Calculated properties

| formula | symmetry | case | measured | theory | remark | result |
|---|---|---|---|---|---|---|
| cubic strontium difluoride | Fm-3m | - | bulk modulus = 71.37 GPa (298 K, ultrasonic pulse superposition) | AM05 | - | bulk modulus K 68 GPa |
| CsCl-type caesium iodide | Pm-3m | - | electronic permittivity = 3.04 (infrared optical spectra) | revPBE+D3 | - | high-frequency dielectric constant ε_∞ 3.22 |
| antimonselite (antimony(III) selenide) | - | - | highest zone-centre phonon = 213 cm⁻¹ (at 300 K, by Raman spectroscopy, on a single crystal) | r2SCAN0 | without LO-TO splitting | highest-frequency Γ mode without LO–TO splitting 253 1/cm |
| B2 RhAl | Pm-3m | - | a = 2.99 Å (CsCl type) | RPBE | - | length of lattice vector a 3.020 Å |
| B2 CoAl | Pm-3m | - | Young's modulus = 300 GPa | revPBE+D3 | - | orientation-averaged shear modulus G 141 GPa; polycrystalline Young's modulus E 344 GPa; isotropic Poisson's ratio 0.216; elastic stiffness coefficient c11 346 GPa; elastic stiffness coefficient c12 130 GPa; elastic stiffness coefficient c13 130 GPa |
| Zr2Co | I4/mcm | - | formation enthalpy = -79.19 kJ/mol (298 K, direct synthesis calorimetry) | PBE+D3 | - | enthalpy of formation -0.3 eV atom⁻¹ |
| aurous iodide | P42/ncm | - | - | r2SCANh | - | theoretical direct gap E_g^dir 2.99 eV |
| Cu2CeSi2 | I4/mmm | - | - | r2SCAN+rVV10 | - | elastic stiffness coefficient c33 203 GPa; elastic stiffness coefficient c44 93.8 GPa; elastic stiffness coefficient c66 70.7 GPa |
| protonated trititanate | C2/m | - | - | B3LYP | - | enthalpy of formation -2.7 eV atom⁻¹ |
| Cu3SbSe4 | I-42m | - | band gap = 0.32 eV | HSE06+D3 | - | theoretical E_gap 0.3 eV |
| rhombohedral antimony tritelluride | R-3m | - | formation enthalpy = -56.5 kJ/mol, or -0.117 eV/atom (rhombohedral, 298 K) | OFR2 | - | enthalpy of formation -0.1 eV atom⁻¹ |
| Ag2NbS8P2 | Pnma | geometry optimized with r2SCAN | - | HSE06 with spin-orbit coupling | - | theoretical E_gap 2.6 eV |